Formula  Symmetry  expt.  Functional  Shear modulus [GPa]  Young's modulus E [GPa]  Poisson ratio  Mass density [g/cm3]  Bulk modulus (K) [GPa]  A_U
Y4ZnSe2S  P2/m  -  r2SCAN meta-GGA  44.3  111  0.25  5.37  74.5  1.0
PdNTe  P21/c, no. 14  -  r²SCAN+rVV10  8.8  23.2  0.32  6.17  13.8  11
Ba2Co(OH)6  P21/c, no. 14  -  r²SCAN+U  21.0  54.4  0.30  4.53  43.8  1.1
KH7C3O3  C2/m  -  r²SCAN+rVV10  8.3  22.5  0.36  1.81  22.4  20
CaCuAl3  I4mm, no. 107  -  r2SCAN meta-GGA  42.6  107  0.26  3.24  73.7  0.46
TiTa2Mo5  I4/mmm, no. 139  -  r2SCAN meta-GGA  74.9  203  0.36  11.5  236  0.61
Zr8Ga4CN3  P-3m1, no. 164  -  r2SCAN meta-GGA  97.3  240  0.23  6.76  150  0.05
LiAgAl2Se4  I-4, no. 82  -  r2SCAN meta-GGA  19.3  51.1  0.32  4.21  48.4  0.85
thulium orthoferrite (TmFeO3)  Pnma, no. 62  density = 8.15 g/cm³ (orthorhombic perovskite)  r²SCAN+U  93.5  243  0.30  8.27  198  0.16
La3Zn3Ga2  Cmcm, no. 63  -  r2SCAN meta-GGA  31.2  78.5  0.26  6.58  53.6  0.53
Cs3Mo2O7Br  P63/mmc, no. 194  -  r2SCAN meta-GGA  11.1  28.8  0.30  4.37  22.3  0.53
IrAuSn2  P-3m1, no. 164  -  r2SCAN meta-GGA  40.5  110  0.35  12.4  122  1.3
Y2Ir5ZnB2  P4/mbm, no. 127  -  r2SCAN meta-GGA  77.0  206  0.34  14.2  209  0.93
Sr6Ru3O14  P3, no. 143  -  r2SCAN meta-GGA  23.8  62.3  0.31  4.90  52.4  2.1
SrYCuSi3  Fmmm, no. 69  -  r2SCAN meta-GGA  62.0  149  0.20  4.39  81.3  0.22
Sr3Ni2Sb4  C2/m, no. 12  -  r²SCAN+rVV10  28.1  71.6  0.27  5.88  48.4  0.44
ordered GeTe0.5Se0.5  R3m, no. 160  GeTe0.5Se0.5 (alloy, R3m): bulk modulus = 43 GPa (synchrotron powder XRD in a diamond anvil cell)  r²SCAN+rVV10  15.5  39.9  0.28  5.44  26.3  1.4
AgAu2  Cmcm, no. 63  -  r2SCAN meta-GGA  25.7  72.6  0.41  15.9  136  1.0
Cs4CaMg3F12  R-3m, no. 166  -  r2SCAN meta-GGA  26.4  67.5  0.28  4.32  50.4  0.10
Mg2Pd2Pt4B  I4/mmm, no. 139  -  r2SCAN meta-GGA  62.1  168  0.35  13.3  185  0.24
YAu3Al  P21/m, no. 11  -  r2SCAN meta-GGA  28.3  78.4  0.39  12.1  115  3.4
YCu2Ge2  I4/mmm, no. 139  -  r2SCAN meta-GGA  61.6  156  0.27  7.19  111  0.10
LiMo2O5(AsO4)  Pmmn, no. 59  -  r2SCAN meta-GGA  23.3  61.6  0.32  3.77  55.5  2.4
Hf3Zr2In  Cmmm  -  r2SCAN meta-GGA  45.0  118  0.31  10.3  102  1.3